{"compound": "orthorhombic ordered Mo0.75W0.25S2", "space_group": "Imm2, orthorhombic", "method": "DFT (LDA)", "volume [Å³ per atom]": 17}
{"compound": "monoclinic Ni3PtSiGe3", "space_group": "Pm, monoclinic", "system": "uniaxial strain ∥ [001]: -2.4%", "method": "DFT-PBE", "volume [Å³ per atom]": 14}
{"compound": "Ho2Ni12P7", "space_group": "P-6", "method": "DFT-PBE", "volume [Å³ per atom]": 12}
{"compound": "IrV3O8", "space_group": "C2/m", "method": "MACE-MPA-0 (machine-learned potential)", "volume [Å³ per atom]": 11}
{"compound": "NaGaO2", "space_group": "Pna21", "method": "DFT-PBEsol", "volume [Å³ per atom]": 13, "observed": "volume 13.12 Å³/atom (diffraction)"}
{"compound": "Sb3GaP4", "space_group": "Cm", "method": "DFT-PBEsol", "volume [Å³ per atom]": 21}
{"compound": "monoclinic ordered Ge0.25Si0.75O2", "space_group": "C2, monoclinic", "system": "under 12 GPa pressure", "method": "DFT-PBEsol", "volume [Å³ per atom]": 11}
{"compound": "MgZnO2", "space_group": "Pmmn", "method": "DFT (LDA)", "volume [Å³ per atom]": 9}
{"compound": "Sr2Cu2CrO5", "space_group": "Immm", "method": "PBE+U", "volume [Å³ per atom]": 13}
{"compound": "rutile titania", "space_group": "P42/mnm, tetragonal", "system": "(001) plane strained biaxially by -0.75%", "method": "DFT-r2SCAN", "volume [Å³ per atom]": 10, "observed": "unstrained TiO2 (P42/mnm): volume 10.41 Å³/atom (diffraction)"}
{"compound": "SnGeO4", "space_group": "P2/c", "system": "+2% biaxial strain in the (001) plane", "method": "PET-MAD-S 1.6 (machine-learned potential)", "volume [Å³ per atom]": 11}
{"compound": "orthorhombic FeCoB (iron cobalt boride)", "space_group": "Amm2, orthorhombic", "method": "LAK", "remark": "doubtful", "volume [Å³ per atom]": 9}
{"compound": "trigonal palladium ditelluride", "space_group": "P-3m1, trigonal", "system": "uniaxial strain ∥ [1-100]: +2%", "method": "DFT-PBE", "volume [Å³ per atom]": 25, "observed": "unstrained PdTe2 (P-3m1): volume 23.90 Å³/atom (113 K, diffraction)"}
{"compound": "orthorhombic InAlSc3YN6", "space_group": "Pmm2, orthorhombic", "system": "uniaxial strain ∥ [100]: -1.6%", "method": "MACE-MPA-0 (machine-learned potential)", "volume [Å³ per atom]": 12}
{"compound": "tetragonal Pb2CuCdO4 (lead copper cadmium oxide)", "space_group": "P4/mmm, tetragonal", "system": "under 6 GPa pressure", "method": "DFT-PBE", "volume [Å³ per atom]": 16}
{"compound": "trigonal Hg3Cd3SSe5", "space_group": "P3m1, trigonal", "method": "WC", "volume [Å³ per atom]": 28}
{"compound": "rhombohedral Ge7S2Se5", "space_group": "R-3m, rhombohedral", "method": "MACE-MPA-0 (machine-learned potential)", "volume [Å³ per atom]": 22}
{"compound": "monoclinic Nb3Hf2CN4", "space_group": "Cm, monoclinic", "method": "PET-MAD-S 1.6 (machine-learned potential)", "volume [Å³ per atom]": 11}
{"compound": "trigonal SnSi5 (tin silicide)", "space_group": "P3m1, trigonal", "method": "RPBE", "volume [Å³ per atom]": 23}
{"compound": "orthorhombic Mg2Hg2SeSTe2", "space_group": "Pmm2, orthorhombic", "method": "PW91", "volume [Å³ per atom]": 31}
{"compound": "Ga2AlNAs2", "space_group": "P3m1", "method": "DFT-PBE", "volume [Å³ per atom]": 19}
{"compound": "cubic NiRu intermetallic", "space_group": "Pm-3m, cubic", "method": "DFT-PBE", "volume [Å³ per atom]": 12}
{"compound": "Hf2TiO6", "space_group": "I4/mmm", "method": "DFT-PBEsol", "volume [Å³ per atom]": 10}
{"compound": "triclinic ordered BeI1.25Br0.75", "space_group": "P1, triclinic", "system": "(001) plane strained biaxially by -1%", "method": "PBE+D3(BJ)", "volume [Å³ per atom]": 31}